First-principles data

Calculations on monoclinic Na3NpV2S6 (No. 12) with r²SCAN shifted to the HSE06 gap yield a refractive index at 589 nm (nearly perpendicular to the ab plane) of 2.33, a refractive index at 589 nm (at 4° from a) of 2.88 and a refractive index at 589 nm (along b) of 3.16.
With r²SCAN, we obtain for Pd2CuZn3 (P-3m1) a permittivity at 633 nm (ε1) of -12 and a permittivity at 633 nm (ε2) of 3.4.
Calculations on monoclinic RbNdBeF6 (No. 11) with HSE (remark: 4f levels left out) yield a computed least direct gap of 9.68 eV.
Calculations on orthorhombic ordered In0.25Ga0.75 (No. 63) with r²SCAN yield a mean Bader charge (In) of 0.30 e and a mean Bader charge (Ga) of -0.10 e.
With r²SCAN+rVV10, we obtain for rhombohedral TlGdS2 (No. 166) a largest spin moment within a sphere of 6.97 μB.
Calculations on orthorhombic Fe2OCl2 (No. 70) with r²SCAN+U shifted to the HSE06 gap yield a refractive index at 589 nm (along a) of 2.03, a refractive index at 589 nm (along b) of 2.06 and a refractive index at 589 nm (along c) of 2.04.
Calculations on tetragonal Cu12Al3Si (No. 123) with r²SCAN yield an elastic constant (C11) of 192 GPa, an elastic constant (C12) of 133 GPa, an elastic constant (C13) of 140 GPa, an elastic constant (C33) of 186 GPa, an elastic constant (C44) of 97.7 GPa and an elastic constant (C66) of 97.3 GPa.
Calculations on rhombohedral MgWF6 (No. 148) with r²SCAN+U yield an elastic constant (C15) of 11.4 GPa.
Calculations on α-InCl with r²SCAN+rVV10 yield a bulk over shear modulus of 3.45, a longitudinal sound speed of 2.52 km/s, a transverse sound speed of 1.15 km/s, a mean sound speed of 1.30 km/s, a Debye temperature of 127 K and a minimum lattice thermal conductivity of 0.29 W/(m K).
Calculations on orthorhombic La4Al3Si (No. 25) with r²SCAN yield a nearest neighbours (Al–Si) of 2.60 Å, a nearest neighbours (Al–Al) of 2.64 Å, a nearest neighbours (La–Si) of 3.26 Å and a nearest neighbours (La–Al) of 3.27 Å.
With r²SCAN, we obtain for tetragonal SrMnRuAs2 (No. 119) a field gradient Vzz (Sr) of -2.26 ×10²¹ V/m², a field gradient's asymmetry (Sr) of 0.51, a quadrupole coupling size (Sr) of 16.7 MHz, a highest NQR line (Sr) of 2.72 MHz, a field gradient Vzz (Mn) of 3.22 ×10²¹ V/m² and a field gradient's asymmetry (Mn) of 0.64.
With r²SCAN+U, we obtain for monoclinic Sr2VO(PO4)2 (No. 9) an elastic constant (C46) of 0.2 GPa.
Calculations on monoclinic RbSrMgI5 (No. 15) with r²SCAN+rVV10 yield a computed band gap of 4.3 eV.
With r²SCAN+rVV10, we obtain for orthorhombic KP (No. 19) an electron density of states mass of 0.93 m_e, an effective density of conduction states at 300 K of 2.2e+19 per cm³, a distance to the next conduction band of 0.30 eV, a hole mass of 1.2 m_e, a hole density of states mass of 1.9 m_e and an effective density of valence states at 300 K of 6.5e+19 per cm³.
With r²SCAN, we obtain for zinc blende CoN a bulk modulus of 198 GPa.
With r²SCAN, we obtain for triclinic Ba6Y3Cu9O20 (No. 2) an electrons per atom (filled shells, Ba 5p) of 5.9, a band centre from the Fermi level (filled shells, Ba 5p) of -11.37 eV, an electrons per atom (filled shells, Y 4d) of 1.2, a band centre from the Fermi level (filled shells, Y 4d) of -3.71 eV, an electrons per atom (filled shells, Cu 3d) of 9.2 and a band centre from the Fermi level (filled shells, Cu 3d) of -2.70 eV.
With r²SCAN, we obtain for orthorhombic RbLuF4 (No. 63) a computed least direct gap of 6.18 eV.
With HSE, we obtain for monoclinic Ag2CrF7 (No. 15) a computed band gap of 0.7 eV.
With r²SCAN, we obtain for rhombohedral YAuAl4Ge2 (No. 166) a reflectance (450 nm) of 51 %, a reflectance (550 nm) of 51 %, a reflectance (633 nm) of 45 % and a reflectance (650 nm) of 45 %.
With r²SCAN, we obtain for tetragonal Zr3Ru2Cu (No. 123) an elastic constant (C11) of 292 GPa, an elastic constant (C12) of 111 GPa, an elastic constant (C13) of 110 GPa, an elastic constant (C33) of 241 GPa, an elastic constant (C44) of 63.0 GPa and an elastic constant (C66) of 57.3 GPa.
Experiment gives Ag3AsS3 (R3c) an optical gap of 2.01 eV (with the transitions taken as indirect, at an unstated temperature, from a Tauc plot). Calculations on monoclinic Ag3AsS3 (No. 15) with HSE yield a computed band gap of 2.6 eV.
With r²SCAN+rVV10, we obtain for BaAuSb (P-6m2) a wavelength (dip in reflectance) of 420 nm and a reflectance (dip in reflectance) of 35 %.
With r²SCAN+U, we obtain for monoclinic La2NiCoO6 (No. 14) a site moments (Ni) of 1.54 μB and a site moments (Co) of 1.44 μB.
With r²SCAN, we obtain for trigonal Y2Pd12As7 (No. 147) a states at the Fermi level of 0.49 per eV per atom.
With r²SCAN, we obtain for orthorhombic SrNiPuS3 (No. 63) a resistivity times mean free path along worst axis of 531 ×10⁻¹⁶ Ω m² and a spin polarisation of current of 100 %.
With r²SCAN, we obtain for tetragonal Ti2RhCu (No. 139) a mean Bader basin volume (Ti) of 10.2 Å³, a mean Bader basin volume (Rh) of 21.4 Å³ and a mean Bader basin volume (Cu) of 16.3 Å³.
With r²SCAN, we obtain for tetragonal ordered ScIn0.5Al0.5 (No. 123) a formation energy of -0.5 eV per atom.
With r²SCAN, we obtain for SrAg6Ga2 (P4/mmm) a states at the Fermi level per eV per atom of its element (Sr 4d) of 0.49, a states at the Fermi level per eV per atom of its element (Ag 4d) of 0.053, a states at the Fermi level per eV per atom of its element (Ga 4s) of 0.050 and a states at the Fermi level per eV per atom of its element (Ga 4p) of 0.70.
Calculations on cubic Ni3CoSe4 (No. 215) with r²SCAN yield a site moments (Ni) of -0.07 μB and a site moments (Co) of 1.67 μB.
Calculations on orthorhombic La3RuPd2 (No. 65) with r²SCAN yield a unscreened plasma energy of free electrons of 3.50 eV, a least unscreened plasma energy over polarisations of 3.25 eV, a lowest plasmon of 10.87 eV, a plasmonic quality −ε1/ε2 at 633 nm of 0.04, a sunlight absorbed by an opaque piece of 42 % and a daylight through a 10 nm film of 23 %.
With r²SCAN, we obtain for SrCaMgF6 (P-31c) a distance to the next valence band of 0.00 eV.
Calculations on hexagonal Sc4GaGeC2 (No. 187) with r²SCAN yield a bulk modulus of 101 GPa.